We ran mBEEF on TiTaNbIr (space group F-43m) and found that its E_form is -0.53 eV atom⁻¹. When YPt3B (space group P4mm) is calculated with PET-OMAD-S (machine-learned potential), the E_form is -0.92 eV atom⁻¹. We ran r²SCAN on NbNi2 (space group Cmcm) and found that its E_form is -0.23 eV atom⁻¹. When Gd3Pd2Rh4In3 (space group Imm2) is calculated with PET-OMat-S (machine-learned potential), the E_form is -0.70 eV atom⁻¹. We ran DFT-LDA on TaMo3Au2 (space group Amm2) (remark: doubtful: it includes the strain energy of another functional's geometry) and found that its E_form is 0.08 eV atom⁻¹. We ran RPA@r2SCAN on CsRbH2 (space group R3m) and found that its E_form is -0.25 eV atom⁻¹. We ran DFT-LDA on Cd3HgSTe3 (space group P3m1) (remark: doubtful: it includes the strain energy of another functional's geometry) and found that its E_form is -0.31 eV atom⁻¹. When Sr4As2BrI (space group R-3m) is calculated with GGA-PBEsol, the E_form is -1.59 eV atom⁻¹. When Sn5SSe3Te (space group R3m) is calculated with AM05 (remark: doubtful: it includes the strain energy of another functional's geometry), the E_form is -0.38 eV atom⁻¹. We ran r2SCAN+D3(BJ) on Ta2NbVS8 (space group Pmm2) and found that its E_form is -1.24 eV atom⁻¹. We ran GGA-PBEsol on Sr7MgSi4 (space group P-43m) and found that its E_form is -0.29 eV atom⁻¹. We ran SevenNet-l3i5 (machine-learned potential) on Sr2HfSe4 (space group I4/mmm) and found that its E_form is -1.63 eV atom⁻¹. We ran r2SCAN+rVV10 on γ-lead tetragermanate and found that its E_form is -1.79 eV atom⁻¹. When Rb3K3OTe2 (space group Fmm2) is calculated with MACE-MPA-0 (machine-learned potential), the E_form is -1.01 eV atom⁻¹. When WNi3 (space group I4/mmm) is calculated with GGA-PBEsol, the E_form is -0.11 eV atom⁻¹. We ran GGA-PBEsol on dititanium nitride (space group P-3m1) and found that its E_form is -1.41 eV atom⁻¹. As measured, Ti2N (P42/mnm) has a formation enthalpy of -397.4 kJ/mol, or -1.373 eV/atom (handbook value quoted as experimental). We ran GGA-PBEsol on Mo3VSi4 (space group Pmmm) and found that its E_form is -0.19 eV atom⁻¹. We ran LAK on HfAuAl (space group F-43m) and found that its E_form is -0.51 eV atom⁻¹. When BeHgMnTe3 (space group Imm2) is calculated with GAM (remark: not the ground state), the E_form is -0.01 eV atom⁻¹. When In3NPSb (space group P3m1) is calculated with r²SCAN, the E_form is 0.04 eV atom⁻¹. When Cu2CaSnSSe3 (space group Cm) is calculated with r2SCAN+rVV10, the E_form is -0.77 eV atom⁻¹. We ran HSE on BaPtSnSi2 (space group I4mm) and found that its E_form is -0.64 eV atom⁻¹. We ran TM on BaNi3Ag2 (space group P6/mmm) and found that its E_form is 0.18 eV atom⁻¹. When LiAgPbF6 (space group P312) is calculated with AM05, the E_form is -1.87 eV atom⁻¹. When W8NbMo (space group P-1) is calculated with PET-OMat-S (machine-learned potential), the E_form is -0.03 eV atom⁻¹. We ran BEEF-vdW on Ga2SeTeS (space group Cc) and found that its E_form is -0.53 eV atom⁻¹. When Zr2TaCN (space group C2) is calculated with r2SCAN+SOC, the E_form is -1.11 eV atom⁻¹. When Zr2AgAl (space group P4/mmm) is calculated with r2SCAN+rVV10, the E_form is -0.29 eV atom⁻¹. We ran r²SCAN on KCa2InCl6 (space group R3) and found that its E_form is -2.29 eV atom⁻¹. When Y4Hf3ZrSb4 (space group C2/m) is calculated with HSE, the E_form is -0.88 eV atom⁻¹. We ran BEEF-vdW on MgTiCu2Ga2 (space group P-3m1) and found that its E_form is -0.27 eV atom⁻¹. When AlAu2Cu9 (space group P-3m1) is calculated with r2SCAN+SOC, the E_form is -0.08 eV atom⁻¹.